DFT results

Rb4KCuO3 (Immm) / r2SCAN / volume 24 Å³/atom
Ba2Bi2O7 (Imma) / r²SCAN+rVV10 / volume 16 Å³/atom
TlAgI2 (I4/mcm) / r2SCAN / volume 34 Å³/atom; vs measured: volume = 33.30 Å³/atom (diffraction)
Ir2Ga2Al (I4/mmm) / r2SCAN / volume 14 Å³/atom
Ac4O3I4 (Pmm2) / rev-vdW-DF2 / volume 30 Å³/atom
Ba12TiO8(O2)6 (I4/mmm) / r2SCAN / volume 18 Å³/atom
Ti7WC8 (P63/mmc) / r2SCAN / volume 10 Å³/atom
SrMgSn2O6 (R-3) / r2SCAN / volume 13 Å³/atom